zirconium titanate in Cm, No. 8, +1% biaxial strain in the (001) plane | DFT (PBEsol) | hole mass (harmonic mean over directions) 1.599 m_e | energy relative to the unstrained cell 1.634 meV/atom | mean in-plane stress, positive in tension 2.249 GPa
In4P3As in Amm2, No. 38 | DFT (PBEsol) | hole mass (harmonic mean over directions) 0.087 m_e
Mg3F2Br4 in I4/mmm, No. 139, +1.2% biaxial strain in the (001) plane | DFT (PBEsol) | hole mass (harmonic mean over directions) 1.355 m_e | energy relative to the unstrained cell 1.237 meV/atom | mean in-plane stress, positive in tension 0.710 GPa
V2SSe3, sheet | DFT (r2SCAN) (remark: doubtful) | hole mass (harmonic mean over directions) 0.820 m_e
Sr2ScNbO6 (strontium scandium niobium oxide) in I4/m, No. 87 | revTPSS | hole mass (harmonic mean over directions) 2.176 m_e
W2Mo2Se7Te in Pm, No. 6, +1.5% biaxial strain in the (100) plane | rev-vdW-DF2 | hole mass (harmonic mean over directions) 0.892 m_e | energy relative to the unstrained cell 5.689 meV/atom | mean in-plane stress, positive in tension 2.886 GPa
BaSrZr2O6 in P4/mmm | DFT (PBEsol) (remark: doubtful) | hole mass (harmonic mean over directions) 1.244 m_e
YSi2NbO8 in I-4, No. 82, +1.5% biaxial strain in the (100) plane | DFT (PBE) | hole mass (harmonic mean over directions) 1.463 m_e
GeSi6 in R3m, No. 160, +1% biaxial strain in the (0001) plane | TPSS | hole mass (harmonic mean over directions) 0.226 m_e
NaAgCl2 (sodium silver chloride) in P3m1, No. 156 | DFT (PBE) (remark: doubtful) | hole mass (harmonic mean over directions) 1.146 m_e
KYTi2O6 (potassium yttrium titanium oxide) in Amm2, No. 38 | DFT (PBEsol) | hole mass (harmonic mean over directions) 1.301 m_e
HfZr3O8 (hafnium zirconium oxide) in Immm, No. 71 | DFT (PBE) | hole mass (harmonic mean over directions) 1.967 m_e | shear modulus (Hill average) 94.66 GPa | Young's modulus (Hill average) 245.0 GPa | Poisson's ratio (Hill average) 0.294 | longitudinal speed of sound in a polycrystal 7.255 km/s
Ga4AlP5 (gallium aluminum phosphide) in I-4, No. 82 | PBE+D3 | hole mass (harmonic mean over directions) 0.237 m_e
10H-silicon carbide in P3m1, No. 156, +1% uniaxial strain along [0001] | DFT (PBEsol) | hole mass (harmonic mean over directions) 0.716 m_e | energy relative to the unstrained cell 1.614 meV/atom | uniaxial stress, positive in tension 5.261 GPa [observed: unstrained SiC (4H, P63mc): hole mass 1 m_e (300 K)]
GaAl2As3 (gallium aluminum arsenide) in Imm2, No. 44 | DFT (r2SCAN) | hole mass (harmonic mean over directions) 0.222 m_e
scheelite lanthanum niobate, +2% biaxial strain in the (001) plane | DFT (PBE) (remark: doubtful) | hole mass (harmonic mean over directions) 2.453 m_e
SnGe3S4 in Pm, No. 6 | rSCAN | hole mass (harmonic mean over directions) 0.452 m_e
GeSi3O8 in C2, -2.4% uniaxial strain along [100], other dimensions held | DFT (PBEsol) | hole mass (harmonic mean over directions) 2.416 m_e
WMoO6 (tungsten molybdenum oxide) in P4cc, No. 103, -0.75% biaxial strain in the (001) plane | DFT (PBEsol) (remark: doubtful) | hole mass (harmonic mean over directions) 1.821 m_e
2H-tungsten diselenide in P63/mmc, No. 194, +1% uniaxial strain along [1-100] | GFN1-xTB (tight binding) | hole mass (harmonic mean over directions) 0.742 m_e | energy relative to the unstrained cell 1.028 meV/atom | uniaxial stress, positive in tension 1.725 GPa [observed: WSe2 (monolayer, P63/mmc): hole mass 0.45 m_e (monolayer, temperature dependence of Shubnikov-de Haas oscillation amplitude)]
Al4AsSb3 in R3m, No. 160, +3% biaxial strain in the (0001) plane | DFT (PBEsol) (remark: doubtful: the gap is so narrow that the bands may be inverted) | hole mass (harmonic mean over directions) 0.275 m_e
KBaI2Br in P4/mmm, No. 123 | AM05 (remark: doubtful) | hole mass (harmonic mean over directions) 1.623 m_e
SrCaZrTiO6 in P-42c, +2% uniaxial strain along [001] | r2SCAN+D3(BJ)-ATM | hole mass (harmonic mean over directions) 1.325 m_e | energy relative to the unstrained cell 4.528 meV/atom | uniaxial stress, positive in tension 5.684 GPa
cubic perovskite barium titanate, at 4.5 GPa | DFT (PBE) (remark: doubtful) | hole mass (harmonic mean over directions) 1.153 m_e